CsIn3 (I-4m2): theory against experiment

Lattice constant c
- calculated, PBEsol: 16.75 Å
- calculated, HSE06: 16.95 Å
- calculated, r2SCAN: 16.92 Å
- expt.: 16.803 Å (diffraction)

Volume
- calculated, r2SCAN: 35.82 Å³/atom
- calculated, HSE06: 36.22 Å³/atom
- calculated, PET-OMAD-S (machine-learned potential): 34.58 Å³/atom
- calculated, PET-MAD-S 1.6 (machine-learned potential): 35.29 Å³/atom
- calculated, PBEsol: 34.28 Å³/atom
- expt.: 34.77 Å³/atom (diffraction)

Lattice constant a
- calculated, HSE06: 7.161 Å
- calculated, PBEsol: 7.059 Å
- calculated, r2SCAN: 7.126 Å
- expt.: 7.047 Å (diffraction)